DFT results

[DFT (PBEsol)] cubic Ac2GaAlO6 (Fm-3m, #225): volume = 11.7 Å³ per atom
[the study of doping limits (r²SCAN, against HSE06's band edges)] rock salt CaS (Fm-3m, #225): p-type doping limit above the valence-band top = -0.51 eV, n-type doping limit below the conduction-band bottom = -1.36 eV
[hybrid DFT (HSE06)] MgAl2O4 (Cmcm): theoretical least direct gap = 7.13 eV
[r²SCAN+rVV10] rhombohedral LaSiTe3 (R-3, #148): density = 5.08 g/cm³, energy above competing phases = 100 meV/atom, cohesive energy = 4.23 eV/atom
[DFT (r2SCAN)] Li8Ca5MgSi4N12 (C2/m): volume = 10.9 Å³ per atom
[DFT (r2SCAN)] VMoN3 (Cmcm), (112) surface: surface energy = 1.40 J/m²
[DFT (PBEsol)] cubic TiTc (Pm-3m, #221): volume = 14.4 Å³ per atom [expt.: volume 15.04 Å³/atom (diffraction)]
[r²SCAN+rVV10] ThCo (P63/mmc): density = 11.54 g/cm³, energy above competing phases = 38 meV/atom, cohesive energy = 5.80 eV/atom, states at Fermi level = 0.56 per eV per atom
[r²SCAN+rVV10, averaged at 300 K] triclinic Sn3(SO4)2(SeO4)4 (P-1, #2): mean hole mass = 11.24 mₑ
[hybrid DFT (HSE06)] rhombohedral YZnAsO (R-3m, #166): volume = 17.5 Å³ per atom
[G0W0 with spin-orbit coupling] rhombohedral Na2SbAsO6 (R3, #146): theoretical band gap = 5.94 eV
[DFT (r2SCAN)] orthorhombic YTiO2N (P212121, #19): formation energy = -3.00 eV per atom